DFT results

ordered Ba0.5Sr0.5TiO3 (Amm2, no. 38), +1% biaxial strain in the (010) plane, other dimensions held; rev-vdW-DF2; effective mass of electrons 0.67 m0
AgAu2Pt3 (C2, no. 5), +1.6% biaxial strain in the (001) plane, other dimensions held; optB88-vdW; N(E) within ~0.2 eV of E_F 0.686 states/eV per atom
ordered In1.5Ga1.5N2As (P3m1, no. 156); LDA; N(E) within ~0.4 eV of E_F 0.158 states/eV per atom
Ba2LaIrO6 (R-3), +2.4% biaxial strain in the (0001) plane; revPBE; net magnetization 0.20 μ_B/atom
Al3Co2FeNi2 (I4mm, no. 107), +0.8% uniaxial strain along [100]; MACE-MPA-0 (machine-learned potential); average volume per atom 11.9 Å³ per atom
CoSiW (Amm2, no. 38), -1.6% uniaxial strain along [010]; PBE; N(E) within ~0.4 eV of E_F 0.593 states/eV per atom; E(ε) − E(0) 3.864 meV/atom; uniaxial stress σ (positive in tension) -6.320 GPa
SnSSe (P63mc), +1.5% biaxial strain in the (0001) plane; GW (G0W0 from PBE); calculated bandgap energy 1.11 eV; vs experiment: SnSSe (alloy, P-3m1): band gap 1.59 eV (nanostructure, diffuse reflectance)
VNbO4 (P-421m), spins alternating (100) planes; PBE; mass density 5.165 g/cm³; average nearest-neighbor distance 1.976 Å